FeAl (Pm-3m): calculated and measured properties

Young's modulus: calculated: r2SCAN+rVV10 159 GPa; LDA 298 GPa; PBE+D3 274 GPa; PBE 246 GPa; vdW-DF2 213 GPa; r2SCAN+D4 163 GPa; optB88-vdW 247 GPa; optB86b-vdW 261 GPa; r2SCAN+D3 171 GPa; BLYP 213 GPa; PBEsol 275 GPa; vdW-DF-cx 270 GPa; r2SCAN 144 GPa; vdW-DF3-opt2 263 GPa | lab: 250 GPa (B2, polycrystal, typical value for 40-49 at.% Al)
Bulk modulus: calculated: r2SCAN 109 GPa; RPBE 133 GPa; rev-vdW-DF2 183 GPa; MACE-MPA-0 (machine-learned potential) 139.9 GPa; optB86b-vdW 184 GPa; rVV10 179 GPa; PBE 176.6 GPa; BEEF-vdW 133 GPa; r2SCAN+D4 110 GPa; optB88-vdW 180 GPa; r2SCAN+rVV10, Reuss's bound, as under hydrostatic pressure 105 GPa; PBEsol 190.9 GPa; SevenNet-0 (machine-learned potential) 190.2 GPa; PW91 177.8 GPa | lab: 138 GPa (298 K, isothermal); 150 GPa (B2); 152 GPa
Volume: calculated: PET-OMATPES (a learned potential that was trained on r2SCAN), at its own relaxed structure and not DFT's 11.53 Å³/atom; vdW-DF-cx 11.6 Å³/atom; optB86b-vdW 11.67 Å³/atom; PBE0 13.45 Å³/atom; PET-OMat (a learned potential that was trained on PBE), at its own relaxed structure and not DFT's 11.88 Å³/atom; PW91 11.86 Å³/atom; PBE+D2 11.52 Å³/atom; r2SCAN+rVV10 11.51 Å³/atom; PBEsol 11.52 Å³/atom; r2SCAN 11.58 Å³/atom; PBE 11.89 Å³/atom; LDA 11.1 Å³/atom; HSE06 11.44 Å³/atom; r2SCAN0 13.52 Å³/atom | lab: 12.32 Å³/atom (diffraction)